{"compound": "Y2TiO2N2", "space_group": "R3m", "method": "DFT-HSE06", "theoretical direct band gap [eV]": 2.60}
{"compound": "ScVTe2", "space_group": "P-3m1", "method": "r2SCAN+rVV10", "spin-spiral stabilization energy relative to the most stable collinear configuration [meV per magnetic atom]": 0.0, "turn angle per unit length of the magnetic spiral [° per nm]": 0, "angle away from parallel or antiparallel alignment for the spiral's nearest rotating spins [°]": 0.00, "fractional lowering of the spin-twist energy by competing exchange [%]": 65}
{"compound": "Mg2Rh2O5", "space_group": "Pbam", "method": "DFT-r2SCAN", "theoretical direct band gap [eV]": 1.69}
{"compound": "Co2FeRuS5", "space_group": "R3m", "system": "spin polarisation off", "method": "r2SCAN+rVV10", "theoretical band gap Eg [eV]": 0.00}
{"compound": "AlPO3", "space_group": "R3", "method": "DFT-r2SCAN", "magnetic moment per atom [μB per atom]": 0.00}
{"compound": "RbLi3TiS4", "space_group": "P21/m", "method": "HSEsol", "V/N [Å³/atom]": 23.9}
{"compound": "NaBa2IrO6 (110) surface", "space_group": "Fm-3m", "method": "DFT-r2SCAN", "electron work function [eV]": 4.79}
{"compound": "RhVOF4", "space_group": "P1", "method": "r2SCAN+U", "theoretical direct band gap [eV]": 0.35}
{"compound": "CrP2N4", "space_group": "P2/c", "method": "r2SCAN+rVV10", "volumetric mass density [g/cm3]": 2.71, "E_coh [eV atom⁻¹]": 4.76}
{"compound": "strontium peroxide", "space_group": "C2", "method": "DFT-r2SCAN", "V/N [Å³/atom]": 15.3, "lab value": "SrO2 (I4/mmm): volume 13.76 Å³/atom (diffraction)"}
{"compound": "CsFeMoO5", "space_group": "Pnma", "method": "DFT-r2SCAN", "volumetric mass density [g/cm3]": 3.58, "formation energy ΔEcp relative to the most competing phases [meV atom⁻¹]": 34, "E_coh [eV atom⁻¹]": 5.19}
{"compound": "ZnPdGa2Te5", "space_group": "P21", "method": "r2SCAN+rVV10", "magnetic moment per atom [μB per atom]": 0.00}
{"compound": "Mn2FeNiB4", "space_group": "Pmma", "method": "DFT-r2SCAN", "volumetric mass density [g/cm3]": 6.72, "formation energy ΔEcp relative to the most competing phases [meV atom⁻¹]": 28, "E_coh [eV atom⁻¹]": 5.41, "electronic DOS g(EF) [per eV per atom]": 0.39}
{"compound": "BaCa2MnPHF4", "space_group": "R-3m", "method": "DFT-r2SCAN", "magnetic moment per atom [μB per atom]": 0.00}
{"compound": "TiV2N3", "space_group": "Immm", "system": "(001) surface", "method": "DFT-r2SCAN", "surface energy γ [J/m2]": 1.37}
{"compound": "MgSc2Te4", "space_group": "Fd-3m", "method": "r2SCAN+rVV10", "volumetric mass density [g/cm3]": 4.74, "E_coh [eV atom⁻¹]": 4.21}
{"compound": "MgTiN2", "space_group": "R-3m", "method": "DFT-r2SCAN", "bulk elastic modulus [GPa]": 218}
{"compound": "Cr8Ru16CuAl7", "space_group": "Fm-3m", "method": "DFT-r2SCAN", "remark": "the magnetic order is undecided", "maximum magnetic moment on an individual atom [μ_B]": 1.98, "magnetization [T]": 0.01, "absolute spin polarisation at the Fermi level [%]": 16, "energy change from FM to the most stable non-FM ordering [meV per magnetic atom]": -13}
{"compound": "TaMn2GeC2", "space_group": "P63/mmc", "method": "DFT-r2SCAN", "G-modulus [GPa]": 102, "E-modulus [GPa]": 245}
{"compound": "Co5Ir2Ga", "space_group": "Amm2", "method": "DFT-r2SCAN", "volumetric mass density [g/cm3]": 12.79, "formation energy ΔEcp relative to the most competing phases [meV atom⁻¹]": 67, "E_coh [eV atom⁻¹]": 5.13, "electronic DOS g(EF) [per eV per atom]": 0.66}
{"compound": "Ni2Rh2O5", "space_group": "P321", "method": "r2SCAN+U", "V/N [Å³/atom]": 10.1}
{"compound": "KTlBr4", "space_group": "Pnna", "method": "r2SCAN+rVV10", "volumetric mass density [g/cm3]": 4.46, "formation energy ΔEcp relative to the most competing phases [meV atom⁻¹]": -20, "E_coh [eV atom⁻¹]": 2.61}
{"compound": "ScIn3Se6", "space_group": "I41/amd", "method": "r2SCAN+rVV10", "magnetic moment per atom [μB per atom]": 0.00}
{"compound": "YTiN", "space_group": "Cmm2", "method": "DFT-r2SCAN", "volumetric mass density [g/cm3]": 5.09, "formation energy ΔEcp relative to the most competing phases [meV atom⁻¹]": 35, "E_coh [eV atom⁻¹]": 5.88, "electronic DOS g(EF) [per eV per atom]": 0.45}